DFT results

beta-Rb2C2O4 by HSE06 → computed band gap Eg 4.7 eV
Mo2AcCsO8 in I4/m, no. 87 by HSE06 → computed band gap Eg 5.4 eV
1T-HfS2 by r²SCAN+rVV10 → computed band gap Eg 1.3 eV [experiment: band gap = 1.96 eV (n-type)]
BiMg2BaSb in P3m1, no. 156 by HSE06 → computed band gap Eg 1.3 eV
LuLa2O4I in P4/mmm, no. 123 by HSE06 → computed band gap Eg 3.6 eV
ordered In0.25Ga0.75N in Pmn2_1, no. 31 by HSE06 → computed band gap Eg 2.4 eV [experiment: In0.25Ga0.75N (alloy, P63mc): band gap = 2.55 eV (film, 105 nm, 295 K, optical transmission)]
LuRb3I6 in P2_1/c, no. 14 by HSE06 → computed band gap Eg 4.8 eV
Rh3MgTe6 in R-3, no. 148 by r2SCAN → computed band gap Eg 0.0 eV
BeTe in P4_2/mnm, no. 136 by HSE06 → computed band gap Eg 2.6 eV [experiment: BeTe (F-43m): band gap = 2.8 eV]
Pb2RbF5 in I4/mcm, no. 140 by HSE06 → computed band gap Eg 5.2 eV
defect chalcopyrite Al2ZnSe4 by HSE06 → computed band gap Eg 3.4 eV [experiment: band gap = 3.52 eV (13 K, optical energy gap)]
KBa2VO5 in Cc by r2SCAN → computed band gap Eg 2.2 eV
AlCa3P3 in Cmce, no. 64 by HSE06 → computed band gap Eg 1.9 eV
AgYSi in Pnma, no. 62 by PBEsol → computed band gap Eg 0.0 eV
CaTl2O4 in Fd-3m, no. 227 by r2SCAN → computed band gap Eg 1.2 eV
RhAgCs2Cl6 in Fm-3m, no. 225 by HSE06 → computed band gap Eg 2.3 eV